- monoclinic Hf₃TiS₂Se₆ (C2/m), neutral S vacancy, 36-atom cell: rVV10 density of states within about 0.4 eV of the Fermi level 0.407 states/eV per atom
- bixbyite In2O3 (Ia-3), Lu substituting for In (site 1 of 2), 1 in 16: PBE0 calculated widest gap near the Fermi level 3.471 eV, calculated gap between filled and empty levels 3.471 eV; vs lab value: undoped In2O3 (Ia-3): band gap = 2.6 eV
- trigonal BaMnPtO₆ (P312): r²SCAN energy of formation -1.61 eV/atom
- orthorhombic perovskite lanthanum indate: PBEsol+D3 calculated band gap 2.84 eV
- Ac2VAlO6 (Fm-3m), Cd substituting for Al, 1 in 4: r2SCAN+rVV10 (remark: doubtful: the run may have ended in a false, metastable or unconverged electronic or spin state) density of states within about 0.4 eV of the Fermi level 0.280 states/eV per atom, spin polarisation near the Fermi level 100 %
- orthorhombic CoPt₂ (Cmcm): PBEsol lattice constant a 3.759 Å, lattice constant b 11.43 Å, lattice constant c 3.820 Å, density 18.18 g/cm³, mean distance to the nearest neighbour 2.627 Å, shortest distance between two atoms 2.603 Å
- rhombohedral tellurium trioxide (R3̄c), Mn dopant on a Te site, 12.5% Mn: HSE06 calculated widest gap near the Fermi level 2.037 eV, calculated gap between filled and empty levels 0.440 eV, net spin moment of the cell 1 μB, largest spin moment on one atom 2.624 μB; vs lab value: undoped TeO3 (VF3-type rhombohedral (phase I, beta-TeO3), R-3c): band gap = 3.25 eV (powder)
- Ni3Sb (Pm-3m), (111) surface, 8.5 Å film: LDA density of states within about 0.2 eV of the Fermi level 0.734 states/eV per atom
- tetragonal ScAlGe (100) (P4/nmm), 7.7 Å film: PBEsol work function 3.88 eV
- trigonal Co₂AlSi₂ (P3̄m1): r²SCAN density of states within about 0.4 eV of the Fermi level 0.318 states/eV per atom
- tetragonal Ta₂AuAl (P4/mmm): r²SCAN volume 16.8 Å³/atom
- orthorhombic Fe₂Pt₃Al (010) (Cmmm), 5.8 Å film: rVV10+SOC work function 5.09 eV
- orthorhombic Hf₂Zn₂Ga (100) (Cmmm), 10.5 Å film: optB88-vdW work function 4.64 eV
- triclinic GaPOS₃ (P1), Cl dopant on an O site, 25% Cl: HISS calculated widest gap near the Fermi level 1.891 eV, calculated gap between filled and empty levels 1.891 eV, net spin moment of the cell 1 μB, largest spin moment on one atom 0.279 μB
- tetragonal TiW₄ (110) (I4/m), 5.0 Å film: r²SCAN work function 4.16 eV
- monoclinic Cd₃Hg₂S₃Se₂ (100) (C2), 9.4 Å film: PBEsol surface energy 0.54 J/m2
- orthorhombic Sc₄CSeS (Imma): r²SCAN volume 19.6 Å³/atom
- tetragonal ZrIn₂Al (100) (I4/mmm), 8.2 Å film: LDA work function 4.09 eV
- tetragonal Mg₂ScZn (P4mm): HSE06 density of states within about 0.2 eV of the Fermi level 0.487 states/eV per atom, mean Fermi velocity 5.832 10⁵ m/s
- monoclinic Bi₄SeTe₅ (P2/m): r2SCAN+D3(BJ) onset of strong absorption (10 per μm) 1.357 eV, reflectance at 589 nm 61.89 %, refractive index at 589 nm 6.266, refractive index at 193 nm 1.095, extinction coefficient at 193 nm 1.026
- mitrofanovite Pt₃Te₄ (R3̄m), Ir dopant on a Pt site (next to 3 Pt and 3 Te), 1 in 12: r²SCAN substitution energy 0.82 eV
- orthorhombic Nb₈Ge (Fmmm): PET-OMat-S (machine-learned potential) lowest optical phonon at the zone centre (negative if imaginary) 78.78 cm⁻¹
- SrLa3MgIn3 (R3m): mBEEF (remark: doubtful: it includes the strain energy of another functional's geometry) energy of formation -0.49 eV/atom
- trigonal KBaSb (P31m), neutral K vacancy, 27-atom cell: HSE06 (remark: doubtful: the moment doesn't fit the electron count, so bands are partly filled on this k-mesh) calculated widest gap near the Fermi level 1.055 eV, calculated gap between filled and empty levels 0.000 eV, net spin moment of the cell 0.752 μB, largest spin moment on one atom 0.308 μB
- hexagonal Ba₄CaAl₅Sn (P6̄m2), Zn dopant on a Sn site, 1 in 4: HSE06 density of states within about 0.4 eV of the Fermi level 0.316 states/eV per atom
- triclinic TiVWFe₅Co₄ (P1): r²SCAN (remark: doubtful: it includes the strain energy of another functional's geometry) energy of formation 0.11 eV/atom
- BaLaPd2As2 (P-3m1), neutral O interstitial, 24-atom cell, from the pure elements: PBEsol defect formation energy -2.53 eV
- monoclinic CsAuTeSe₂ (001) (C2/c), 14.5 Å film: OFR2 ionization energy 4.71 eV
- TiMo3Te8 (Cm), neutral Ti-on-Mo antisite (site 2 of 2), 24-atom cell: LDA density of states within about 0.4 eV of the Fermi level 0.486 states/eV per atom
- orthorhombic TaNb₂Ge₆ (001) (C222), 20.2 Å film: HSE06 calculated band gap 0.00 eV
- rhombohedral Ga₂Al₂N₃P (112̄0) (R3m), 6.5 Å film: HSE06 ionization energy 5.36 eV
- hexagonal Ti₄SnN₂O (P6̄m2): HSE06 density of states within about 0.4 eV of the Fermi level 0.410 states/eV per atom